Computed values

compound  space group  case  experiment  functional  result
Pt$_{7}$In  Fm-3m  on the lattice of Hg7In  -  PBEsol  calculated band gap 0.00 eV
GaAl2BAs4  Imm2  -  -  r2SCAN  volume 20.8 Å³ per atom
Au3Cu  P63/mmc  -  -  WC  density of states within about 0.2 eV of the Fermi level 0.301 states/eV per atom; energy relative to the Pm-3m structure 7.37 meV/atom
CoRu$_{2}$Sb  Fm-3m  +1% biaxial strain in the (111) plane  -  PBEsol  volume 14.4 Å³ per atom
Au$_{3}$Mg$_{4}$  I4/mmm  -  -  r2SCAN  density of states within about 0.2 eV of the Fermi level 0.267 states/eV per atom
rock-salt CdS  Fm-3m  -  CdS (F-43m): volume = 24.81 Å³/atom (diffraction)  HSE06  volume 20.3 Å³ per atom
Cu3Au-type ZrIr$_{3}$  -  at 2 GPa  -  HISS+SOC  bulk modulus 322 GPa
HfVMo$_{2}$N$_{4}$  P3m1  +1% biaxial strain in the (0001) plane  -  SevenNet-0 (machine-learned potential)  volume 10.4 Å³ per atom